Calculated properties

Crystal & Symmetry & System & Method & Computed VBM–CBM gap [eV] & experiment \\
\hline
CdPb3S3Se & R3m & - & HSE06 & 1.08 & - \\
rutile GeO2 & P42/mnm & +1% uniaxial strain along [100], other dimensions held & r²SCAN & 2.31 & unstrained GeO2 (rutile, P42/mnm): band gap 4.68 eV (10 K, optical absorption) \\
Nb6MoRh & Pmmm, #47 & - & AM05 & 0.00 & - \\
ordered PbS0.25Te0.75 & R3m, #160 & - & HSE06 & 0.86 & - \\
LaTaSbO6 & P312, #149 & - & PBEsol+U+SOC & 0.00 & - \\
SrMgAg2In2 & P-3m1, #164 & - & BLYP & 0.00 & - \\
Cs2Zn3Cd5P2As4 & Fmm2 & - & r²SCAN & 0.47 & - \\
V3MnGa2C2 & P-6m2, #187 & - & PBEsol+DMFT & 0.00 & - \\
gahnite (ZnAl2O4) & - & [110] axis strained uniaxially by -1% & HSE06 & 5.95 & - \\
MoReS2Te2 & Imm2, #44 & (001) plane strained biaxially by +0.8% & rev-vdW-DF2 & 0.00 & - \\
Lu3SiN & Cmcm & on the lattice of Y3SiN & PBEsol & 0.00 & - \\
Mg3S2Te & P-3m1, #164 & -3% uniaxial deformation along [11-20], cell otherwise fixed & TASK & 1.63 & - \\